DFT results

Compound	Space group	Case	Method	Result	lab value
MgZn3O4	Pm	-	RPBE	calculated band gap 1.3 eV	MgZn3O4 (alloy, P63mc): band gap 3.83 eV (film, optical absorption)
gamma-gallium selenide	-	atomically thin sheet, 1 ML	rSCAN	ionization potential 6.1 eV	GaSe (P-6m2): ionisation energy 5.4 eV (ultraviolet photoemission in ultrahigh vacuum)
RuNiAl2	Fm-3m	-	LDA (VWN)	density of states within about 0.4 eV of the Fermi level 0.364 states/eV per atom	-
Ga₂AlN₃ (gallium aluminum nitride)	Imm2	-	DFT (PBE)	volume 11 Å³ per atom	-